When TiO2 (P42/mnm) is measured, the ionisation energy is 8 eV ((110) face). Within PBEsol, a rutile titanium(IV) oxide(100) slab (6.9 Å slab) is found to have an ionization potential of 7.81 eV.